- tetragonal NaLaSn2O6 in P4/mmm: DFT (LDA) mean electron effective mass 0.20 m_e
- SnSSe, sheet: revPBE+D3 calculated band gap 0.97 eV
- triclinic Co2Ir2NiCu3 in P1, superlattice period 2 + 2: DFT-PBE density 12.58 g/cm³, mean distance to the nearest neighbour 2.507 Å, lattice constant a 4.504 Å, lattice constant b 5.209 Å, lattice constant c 8.590 Å, mean distance from Co to its 12 nearest neighbours 2.571 Å
- tetragonal AlInMnNi in P4mm, superlattice period 1 + 1: DFT-r2SCAN density of states within about 0.4 eV of the Fermi level 0.454 states/eV per atom, spin polarisation near the Fermi level -13.74 %, largest spin moment on one atom 3.262 μB
- monoclinic MgCdSi2As2P2 in C2, superlattice period 1 + 1: HSE06@PBE calculated band gap 1.97 eV
- tetragonal MnFeCo in I4mm: MEAM (force field) elastic constant C44 75.75 GPa, highest zone-centre vibration of the computed cell 246.7 cm⁻¹
- siderite (FeCO3): DFT-PBEsol volume 9.4 Å³/atom; vs observed: volume 9.77 Å³/atom (diffraction)
- Pt: EAM (force field) volume 15.1 Å³/atom; vs observed: volume 15.08 Å³/atom (diffraction)
- tetragonal ScTaRuFe in P4mm: DFT-r2SCAN density of states within about 0.4 eV of the Fermi level 0.344 states/eV per atom
- In2GaAlSb2As2 in Pmm2, 2 + 2 superlattice: PET-MAD-S 1.6 (machine-learned potential) volume 28.7 Å³/atom
- Ge2Sb2S5, sheet, two layers, turned 180°, S over S: rev-vdW-DF2 binding energy of the two layers 0.182 J/m²
- orthorhombic CoPtPdNi in Pmmm: EAM (force field) bulk modulus 210 GPa
- rhombohedral PbSiGe2 in R3m: DFT-PBEsol lattice constant a 4.162 Å, lattice constant c 20.80 Å, density 6.073 g/cm³, mean distance to the nearest neighbour 2.480 Å, mean distance from Ge to its 4 nearest neighbours 2.572 Å
- BiSbSTe2, sheet, two layers, turned 180°, Te over Te: RPBE+D3 (remark: doubtful) electron affinity 4.27 eV
- cubic perovskite CsCdBr3 in Pm-3m: DFT-r2SCAN mean electron effective mass 0.19 m_e
- monoclinic In2GaAlP4 in Cm: PBE0 calculated band gap 2.66 eV; vs observed: Al0.25Ga0.25In0.5P (alloy, F-43m): band gap 2.25 eV (disordered alloy, at direct-indirect crossover composition)
- Bi2FeRuO6 in R3, 1 + 1 superlattice: DFT-r2SCAN (remark: doubtful: it includes the strain energy of another functional's geometry) formation energy -1.27 eV/atom
- PbCl2, nanosheet, bilayer, parallel stacking, Cl over Pb: HSE06@PBE calculated smallest direct gap 4.326 eV
- orthorhombic Mg2Cu2SnSb in Pmn21, superlattice period 2 + 2: PET-OMat-S (machine-learned potential) formation energy -0.22 eV/atom
- rhombohedral SrCaNCl in R3m: DFT-PBE volume 21.3 Å³/atom
- orthorhombic HfNb2TiSi8 in Amm2: DFT-PBEsol density of states within about 0.4 eV of the Fermi level 0.409 states/eV per atom
- tetragonal Al2SbAs in P-4m2, superlattice period 1 + 1: DFT-PBE density 3.886 g/cm³, mean distance to the nearest neighbour 2.560 Å, lattice constant a 4.230 Å, lattice constant c 5.986 Å, mean distance from Sb to its 4 nearest neighbours 2.658 Å, mean distance from As to its 4 nearest neighbours 2.527 Å
- rhombohedral GaP in R-3m: PBE+D3 calculated band gap 0.78 eV; vs observed: GaP (F-43m): band gap 2.26 eV (approximate)
- Sb2SSeTe, nanosheet, double layer, interlayer rotation 180°, Te at the Sb top site: HSE03 (remark: doubtful) electron affinity 5.60 eV
- hexagonal MoWN2 in P-6m2, superlattice period 2 + 2: PET-OMat-S (machine-learned potential) volume 10.1 Å³/atom
- tetragonal SrCaCo2O4 in P4/mmm, superlattice period 2 + 2: BLYP net magnetic moment 0.55 μB/atom
- hexagonal NbWAlC in P63mc: DFT-PBE (remark: doubtful: it includes the strain energy of another functional's geometry) formation energy -0.31 eV/atom
- CrSe2, sheet, two layers, parallel, Se over Cr: rVV10 net magnetic moment 0.71 μB/atom
- Al2SeS, nanosheet: DFT-HSE06 calculated smallest direct gap 3.519 eV
- CdHgS2 in P3m1, 1 + 1 superlattice: Stillinger-Weber (force field) volume 25.0 Å³/atom
- InGaSb2 in P3m1, 4 + 4 superlattice: DFT-r2SCAN formation energy -0.20 eV/atom
- orthorhombic ScVSi2 in Pmn21: DFT-PBEsol (remark: doubtful: it includes the strain energy of another functional's geometry) formation energy -0.66 eV/atom